AlNbO4 in P21212 by DD-r²SCANH => computed smallest direct gap 4.727 eV
monoclinic Ba₄SrAu₂S₇O in Cm, under biaxial strain of +3% in the (100) plane by DFT (PBEsol) (remark: without LO-TO splitting) => highest zone-center phonon 485 cm⁻¹
cubic Y₃TiO in Pm3̄m, lattice fixed to that of Y₃ZrO by DFT (PBEsol) => phonon-limited resistivity at 300 K 66 μΩ cm
trigonal MnTeF in P3m1 by LDA (VWN) (remark: not the ground state) => magnetic moment 1.4 μB per atom
trigonal InAlN₂ in P3m1, +1.5% uniaxial strain parallel to [0001] by DFT (r2SCAN) => energy relative to the unstrained cell 2.511 meV/atom, uniaxial stress, positive in tension 4.253 GPa
tetragonal CsCaSb in P4/nmm by DFT (PBEsol) => lowest optical phonon at the zone centre (negative if imaginary) 44.78 cm⁻¹, mean electronic relative permittivity 6.410, mean lattice thermal conductivity at 300 K 1.285 W/(m K), lattice thermal conductivity across the c axis at 300 K 1.558 W/(m K), lattice thermal conductivity along the c axis at 300 K 0.737 W/(m K), mean lattice thermal conductivity at 300 K with a single isotope of each element 1.300 W/(m K)
hexagonal Ti₆InSi in P6̄m2 by DFT (r2SCAN) => density of states within about 0.2 eV of the Fermi level 0.728 states/eV per atom
orthorhombic BaPt₂Au₃ in Cmmm by PET-OMat-S (machine-learned potential) => shear modulus (Hill average) 40.34 GPa, Young's modulus (Hill average) 107.2 GPa, highest zone-centre vibration of the computed cell 170.5 cm⁻¹, energy of mixing from BaPt5 and BaAu5 in the P6/mmm structure -37.70 meV/atom, Poisson's ratio (Hill average) 0.328, longitudinal speed of sound in a polycrystal 3.311 km/s
orthorhombic In₃PSb₂ in Imm2 by DFT (PBEsol) => volume 31 Å³ per atom
trigonal Ga₂Al₄P₃As₃ in P3m1 by PET-OMAD-S (machine-learned potential) => volume 22 Å³ per atom
tetragonal Sr₂ZnS₂F₂ in P4̄m2 by RS-DDH => computed smallest direct gap 4.459 eV
orthorhombic Li₃ClI₂ in Imm2, under biaxial strain of -0.75% in the (001) plane by DFT (r2SCAN) (remark: without LO-TO splitting) => highest zone-center phonon 359 cm⁻¹
cubic SnF₄ in I4̄3m, under 6 GPa pressure by DFT (LDA) => computed smallest direct gap 1.317 eV
orthorhombic LiRhF₄ in Cmmm, -1.2% uniaxial strain parallel to [010] by DFT (PBEsol) => lowest optical phonon at the zone centre (negative if imaginary) 61.32 cm⁻¹
orthorhombic Sr₂Au₂ZnSi₅ in Amm2 by mBEEF => volume 20 Å³ per atom
monoclinic Au₂Al₂Se₃Te in C2 by DFT (PBEsol) (remark: doubtful) => mean electronic relative permittivity 10.01, long-wavelength refractive index (mean over directions) 3.164
monoclinic LuInF₄ in C2/c by hybrid DFT (HSE06) => computed smallest direct gap 3.868 eV
cubic TiRuNiAl in F4̄3m by optB88-vdW => lowest optical phonon at the zone centre (negative if imaginary) 186.8 cm⁻¹
orthorhombic BaCu₄P₂ in Cmmm by DFT (r2SCAN) => lowest optical phonon at the zone centre (negative if imaginary) 71.00 cm⁻¹
L12 Ni3Co in Pm-3m by LDA (VWN) => density of states within about 0.4 eV of the Fermi level 1.437 states/eV per atom, spin polarisation near the Fermi level -70.39 %, largest spin moment on one atom 1.684 μB; vs measured: Ni3Co (alloy, Fm-3m): ordered moment = 1.9 μB (for Co, neutron diffuse scattering)
monoclinic Ca₃Al₂As₄ in C2/c, under biaxial strain of +2.4% in the (010) plane, other dimensions fixed by PET-MAD-S 1.6 (machine-learned potential) => lowest optical phonon at the zone centre (negative if imaginary) 57.11 cm⁻¹
ZnRhF6 in R-3, +1.6% biaxial strain in the (0001) plane by DFT (PBEsol) => magnetic moment 0.1 μB per atom
tetragonal Cs₂MgH₄ in I4/mmm by DFT (PBEsol) => lowest optical phonon at the zone centre (negative if imaginary) 62.76 cm⁻¹
monoclinic Nb₂Mo₂CN₃ in Pm by DFT (r2SCAN) => density 8.498 g/cm³, mean distance to the nearest neighbour 2.178 Å, lattice constant a 5.677 Å, lattice constant b 2.927 Å, lattice constant c 5.812 Å, β of the conventional cell 119.1 °